At the B3LYP level, Ba$_3$ZnSb$_2$O$_9$ (space group #194) shows a high-frequency dielectric constant of 3.75.
According to RPBE, wolframite-type MgWO$_4$ has an isotropic shear modulus of 43.1 GPa, a polycrystalline elastic modulus E of 115 GPa, a polycrystalline Poisson's ratio ν of 0.337, an elastic stiffness coefficient c$_{11}$ of 196 GPa, an elastic stiffness coefficient c$_{12}$ of 69.8 GPa and an elastic stiffness coefficient c$_{13}$ of 81.5 GPa.
According to HSE06+D3, thortveitite-type Mn$_2$P$_2$O$_7$ (remark: D3 may have made this false) has a calculated electronic band gap of 5.38 eV.
At the BLYP level, K$_2$EuSiSe$_5$ (space group #14) shows a calculated E$_g$ (direct) of 0.16 eV. Measurements on K2EuSiSe5 (P21/c) find a band gap of 2.0 eV (monoclinic).
At the G0W0 and the Bethe-Salpeter equation, for the lowest exciton, which may be dark or indirect level, orthorhombic Bi$_2$WO$_6$ (space group #29) (r²SCAN-relaxed geometry) shows a calculated optical band gap energy of 3.33 eV.
According to r2SCAN+rVV10, trigonal Te (space group #152) has a unit-cell edge length a of 4.466 Å and a cell parameter along the c axis of 5.949 Å. Experiment gives it a = 4.457, c = 5.927 Å (trigonal (A8)).
According to PBE0, YbB$_6$ (space group #221) has a calculated electronic band gap of 0.51 eV. In the lab, it shows a band gap of 0.32 eV (cubic hexaboride (CsCl-type arrangement), single crystal, 30 K, ARPES with K-dosing and non-parabolic dispersion fits).
At the HSEsol level, CdCl2-type NiI2 (space group R-3m) shows an enthalpy of formation of -0.58 eV per atom. Measurements on it find a formation enthalpy of -86 kJ/mol (hexagonal).
At the revPBE level, rock-salt LiBr (space group #225) shows a K$_0$ of 22 GPa. In the lab, it shows a bulk modulus of 23.52 GPa (298 K, isothermal).
At the BLYP level, EuZn$_2$P$_2$ (space group #164) shows a magnetization M of 1.40 μ_B/atom. Measurements on it find a saturation moment per atom of 1.4 μB (trigonal anti-La2O3 (CaAl2Si2) type, single crystal, in a saturating field, magnetisation versus field).
At the HSEsol level, InNbO4 (space group P2/c) shows an elastic stiffness coefficient c$_{33}$ of 314 GPa, an elastic stiffness coefficient c$_{44}$ of 74.9 GPa and an elastic stiffness coefficient c$_{66}$ of 67.0 GPa.
According to B3LYP, NaCl-type UN has an enthalpy of formation of -1.71 eV per atom. In the lab, it shows a formation enthalpy of -294.6 kJ/mol (298 K).
According to MS2, B2 CsBr has a longitudinal sound speed of 2.46 km/s, a transverse acoustic velocity of 1.42 km/s and a Θ$_D$ of 136 K. When it is measured, the longitudinal speed of sound is 2.464 km/s (CsCl structure, polycrystal, derived from elastic constants and density, VRH average), the transverse speed of sound is 1.413 km/s (CsCl type, single crystal, 286 K, Hill average of single-crystal constants, ultrasonic pulse) and the Debye temperature is 130 K (CsCl type, calorimetric).
According to BLYP, rock-salt AgF (space group Fm-3m) has a zone-center TO phonon frequency of 141 cm-1. As measured, it has a zone-centre TO phonon of 176 cm⁻¹ (low temperature).
At the r2SCAN0 level, FeSO$_4$ (space group #62) shows a spin magnetic moment of Fe of 3.47 μB. Experimentally, FeSO4 (orthorhombic, Cmcm) has an ordered moment of 4.1 μB (for Fe, 4.2 K).
At the PBE+D3 level, Ta$_4$AlC$_3$ (space group #194) shows an isotropic shear modulus of 161 GPa, a polycrystalline elastic modulus E of 397 GPa, a polycrystalline Poisson's ratio ν of 0.235, an elastic stiffness coefficient c$_{11}$ of 461 GPa, an elastic stiffness coefficient c$_{12}$ of 159 GPa and an elastic stiffness coefficient c$_{13}$ of 155 GPa. Experiment gives it a shear modulus of 132 GPa (β, 413 MAX phase), a Young's modulus of 324 GPa (β, 413 MAX phase) and a Poisson's ratio of 0.23 (β).
According to SCAN, CsCl-type CsAu (space group Pm-3m) has an enthalpy of formation of -0.43 eV per atom.
According to r2SCAN0, zircon-type YAsO$_4$ (space group #141) has a V/N of 12.9 Å^3/atom. In experiments on it, the volume is 12.40 Å³/atom (diffraction).
According to DD-RSH-CAM with spin-orbit coupling, monoclinic TlGaSe$_2$ (geometry optimized at the r²SCAN+rVV10 level) has a calculated E$_g$ (direct) of 1.90 eV.
At the r2SCANh level, α-Ti$_3$AlC$_2$ shows an elastic stiffness coefficient c$_{33}$ of 334 GPa, an elastic stiffness coefficient c$_{44}$ of 136 GPa and an elastic stiffness coefficient c$_{66}$ of 159 GPa.
According to B3LYP, rhombohedral BiFeO$_3$ (space group #161) has a unit-cell edge length a of 5.641 Å and a cell parameter along the c axis of 14.278 Å. In the lab, it shows a = 5.58, c = 13.9 Å (rhombohedrally distorted perovskite R3c).
According to DFT (PBEsol), Pt2Al3 (space group P-3m1) has a unit-cell edge length a of 4.205 Å and a cell parameter along the c axis of 5.181 Å. In the lab, Pt2Al3 (P-3m1) shows a = 4.207, c = 5.173 Å (Ni2Al3 type, powder XRD with LaB6 standard).
At the HSE06 hybrid DFT level, SrGe2 (space group P-3m1) shows a calculated electronic band gap of 0.00 eV.
According to revPBE+D3, KTiO(AsO4) (space group Pna21) has a V/N of 14.7 Å^3/atom. In experiments on it, the volume is 14.56 Å³/atom (diffraction).